Simulation summary

Within PBEsol, InGa5B2P8 (#160) (-0.8% [0001] uniaxial strain) is found to have a mean atomic volume of 18 Å3/atom.
Within HSE06+D3(BJ), C8H7Cl4N2O2 (#11) (P = 3 GPa) is found to have a mean atomic volume of 10 Å3/atom. When C8H7Cl4N2O2 (P21/m) at ambient pressure is measured, the volume is 11.99 Å³/atom (100 K, diffraction).